First-principles data

When SnSi₂ in Cm is calculated with r²SCAN, the mean atomic volume is 24.6 Å3/atom.
We ran r²SCAN on ZrTaNbN3 in Imm2 (+2.4% biaxial strain in the (001) plane, other dimensions held) and found that its electronic density of states near the Fermi level (within about 0.2 eV) is 0.348 states/eV per atom, its elastic strain energy is 26.26 meV per atom and its average in-plane stress (σxx + σyy)/2 (tensile > 0) is 15.16 GPa.
We ran r²SCAN on GaBNSb in P3m1 and found that its electronic density of states near the Fermi level (within about 0.2 eV) is 0.303 states/eV per atom.
When rutile tin dioxide is calculated with DFT-LDA, the wavenumber of the lowest-lying optical phonon at the Brillouin zone centre (negative if imaginary) is 98.11 1/cm.
When TaAsO in C2/m is calculated with MACE-MPA-0 (machine-learned potential), the mean atomic volume is 20.5 Å3/atom.
When hexagonal La2O3 in P-3m1 (+3% uniaxial strain along [11-20]) is calculated with GGA-PBE, the mean atomic volume is 16.9 Å3/atom. Measurements on unstrained La2O3 (Ia-3) find a volume of 18.62 Å³/atom (diffraction).
When copper aluminum oxide (CuAlO₂) in R3m is calculated with WC, the computed band gap Eg is 0.00 eV.
When VSi in Amm2 (+1% uniaxial strain along [001]) is calculated with GGA-PBE, the computed band gap Eg is 0.00 eV.
We ran rigid-ion Morse (force field) on Co₂Mn₃O₅ in R3̄m ((112̄0) plane strained biaxially by -2.25%, remaining dimensions unchanged) and found that its elastic strain energy is 11.64 meV per atom and its average in-plane stress (σxx + σyy)/2 (tensile > 0) is -8.456 GPa.
When a sheet of TaS2 is calculated with GGA-PBE, the ⟨dNN⟩ is 2.480 Å, the out-of-plane distance between the outermost atoms is 3.067 Å, the lattice constant a is 3.379 Å, the b lattice parameter is 5.848 Å and the average nearest-neighbor distance at the 8-coordinate Ta site is 2.705 Å.
We ran GGA-PBEsol on AlN in P63/mmc (-0.75% uniaxial strain along [11-20]) (remark: doubtful) and found that its electron effective mass is 0.44 m_0.
We ran GGA-PBEsol on ScCuRbN₂ in P4̄m2 (remark: doubtful) and found that its mean atomic volume is 18.2 Å3/atom.
We ran r²SCAN on VWO₄ in Cmmm and found that its net magnetization is 0.37 μB/atom.
When TaW₄N₅ in I4/m (at 3 gigapascals) is calculated with r²SCAN, the mean atomic volume is 10.5 Å3/atom.
When Ni₃PdGeSi in Pmma is calculated with PET-OMat-S (machine-learned potential), the Hill shear modulus is 57.23 GPa, the E_VRH is 154.6 GPa, the isotropic Poisson ratio (VRH) is 0.351, the isotropic aggregate VP is 5.432 km/s, the speed of sound (shear waves, polycrystal) is 2.603 km/s and the Debye temperature from elastic constants is 374.9 K.
When GaIn₂BAs₄ in I4̄ ((100) plane strained biaxially by +2%, remaining dimensions unchanged) is calculated with AM05 (remark: doubtful: the gap is so narrow that the bands may be inverted), the harmonic average of the effective mass of holes over crystal directions is 0.054 m_0.
When MoReS2Se2 in P-6m2 (-1% uniaxial strain along [1-100]) is calculated with optB88-vdW, the computed band gap Eg is 0.00 eV.
When FePtPd in P3m1 is calculated with GGA-PBE (remark: not the ground state), the enthalpy of formation is -0.12 eV per atom.
When Sc₂Sb₂S₃Te₃ in Cm is calculated with PBE+D3(BJ), the enthalpy of formation is -0.91 eV per atom.
When Pb₂MgSe₂Te in Imm2 (under biaxial strain of +1.5% in the (010) plane) is calculated with GGA-PBEsol, the lattice constant a is 4.275 Å, the b lattice parameter is 6.148 Å, the lattice constant c is 12.99 Å, the crystallographic density Dx is 7.045 g/cm³, the ⟨dNN⟩ is 2.924 Å and the shortest Pb–neighbor distance in the first coordination shell is 2.997 Å.
When γ'-molybdenum monocarbide in P6₃/mmc (same cell size and shape as MoN) is calculated with GGA-PBEsol (remark: doubtful), the N(EF) is 0.329 states/eV per atom.
When ordered MnSe₀.₇₅Te₀.₂₅ in Pmm2 (uniaxial strain ∥ [100]: -2.4%) is calculated with GGA-PBE, the lattice constant a is 3.764 Å, the b lattice parameter is 6.272 Å, the lattice constant c is 6.737 Å, the crystallographic density Dx is 6.100 g/cm³, the ⟨dNN⟩ is 2.667 Å and the shortest Mn–neighbor distance in the first coordination shell is 2.632 Å.
When copper indium oxide (CuInO₂) in P4mm is calculated with DFT-LDA, the mean atomic volume is 11.5 Å3/atom. In experiments on CuInO2 (R-3m), the volume is 13.60 Å³/atom (diffraction).
We ran DFT-LDA on VTa₃Ti₄C₈ in C2/m (uniaxial strain ∥ [001]: +1.2%) (remark: doubtful: the average over energy may be far from the value at the Fermi level itself, and can even change the other way) and found that its electronic density of states near the Fermi level (within about 0.4 eV) is 0.349 states/eV per atom.
When Ta₂LiNaO₆ in Cmmm is calculated with GW (G0W0 from PBE), the computed band gap Eg is 3.46 eV.
When NaLiCu2Se2 in Immm is calculated with MACE-MPA-0 (machine-learned potential), the wavenumber of the lowest-lying optical phonon at the Brillouin zone centre (negative if imaginary) is -35.52 1/cm.
We ran GGA-PBE on LiFeF4 in I41/amd (at 2.5 GPa) (remark: not the ground state) and found that its electron effective mass is 6.74 m_0.
We ran GGA-PBE on InKBrI in R3m (at 1.5 gigapascals) and found that its computed direct gap Eg,dir is 2.525 eV.
When InFe₂Tm in Fm3̄m is calculated with GGA-PBEsol, the Debye temperature from elastic constants is 250.0 K.
We ran DFT-LDA on PZT 50/50 (Pb₂ZrTiO₆) in Amm2 (under biaxial strain of -0.75% in the (001) plane) and found that its computed band gap Eg is 2.17 eV.
We ran r²SCAN on Nb₂TiSi₆ in C222 and found that its electronic density of states near the Fermi level (within about 0.2 eV) is 0.237 states/eV per atom.
We ran SevenNet-0+D3(BJ) (machine-learned potential) on MgBaS₂O₇ in Ama2 (remark: without LO-TO splitting) and found that its highest-frequency Γ mode without LO–TO splitting is 1159 1/cm.